DFT results

NbTaNa2O6 [R3]
functional: DFT-PBEsol
remark: without LO-TO splitting
highest-frequency Γ mode without LO–TO splitting: 922 cm-1

TaZrN2 [P-3m1]
functional: MACE-MPA-0 (machine-learned potential)
remark: without LO-TO splitting
highest-frequency Γ mode without LO–TO splitting: 396 cm-1

Ga2SiTe [P3m1], +2% biaxial strain in the (0001) plane
functional: PET-OMat-S+D3(BJ) (machine-learned potential)
remark: without LO-TO splitting
highest-frequency Γ mode without LO–TO splitting: 344 cm-1

L12 AuAg3 [Pm-3m]
functional: PET-OMAD-S (machine-learned potential)
remark: without LO-TO splitting
highest-frequency Γ mode without LO–TO splitting: 169 cm-1

AlIn2As3 [Imm2]
functional: revPBE
remark: without LO-TO splitting
highest-frequency Γ mode without LO–TO splitting: 330 cm-1

GeSnO4 [Cmmm]
functional: MS2
remark: without LO-TO splitting
highest-frequency Γ mode without LO–TO splitting: 801 cm-1

Pb2SnS3 [Immm], +1.5% biaxial strain in the (001) plane
functional: PET-MAD-S 1.6 (machine-learned potential)
remark: without LO-TO splitting
highest-frequency Γ mode without LO–TO splitting: 209 cm-1

MnIrO4 [Cmmm]
functional: PET-OMat-S (machine-learned potential)
remark: not the ground state; without LO-TO splitting
highest-frequency Γ mode without LO–TO splitting: 623 cm-1

ZrSSe [P3m1]
functional: PBE+D3(BJ)
remark: without LO-TO splitting
highest-frequency Γ mode without LO–TO splitting: 310 cm-1

In2Zn2O5 [P63/mmc]
functional: MACE-MPA-0 (machine-learned potential)
remark: without LO-TO splitting
highest-frequency Γ mode without LO–TO splitting: 642 cm-1

Al4PAsSb2 [Ama2]
functional: MACE-MPA-0 (machine-learned potential)
remark: without LO-TO splitting
highest-frequency Γ mode without LO–TO splitting: 385 cm-1

LiOH [P4/nmm], -2.4% uniaxial strain along [110]
functional: PBE+D3(BJ)
remark: without LO-TO splitting
highest-frequency Γ mode without LO–TO splitting: 3786 cm-1
experimental value: unstrained LiOH (P4/nmm): highest zone-centre phonon = 3678 cm⁻¹ (powder, infrared absorption)

CdPbSe2 [R-3m]
functional: DFT (LDA)
remark: without LO-TO splitting
highest-frequency Γ mode without LO–TO splitting: 160 cm-1

rhombohedral AlLaO3 [R-3c]
functional: PBE+D3(BJ)
remark: without LO-TO splitting
highest-frequency Γ mode without LO–TO splitting: 763 cm-1

TiNi4GeO8 [F-43m]
functional: MACE-MPA-0 (machine-learned potential)
remark: not the ground state; without LO-TO splitting
highest-frequency Γ mode without LO–TO splitting: 730 cm-1

cubic TiCaO3 [Pm-3m], at 6 GPa
functional: PET-OMAD-S (machine-learned potential)
remark: without LO-TO splitting
highest-frequency Γ mode without LO–TO splitting: 617 cm-1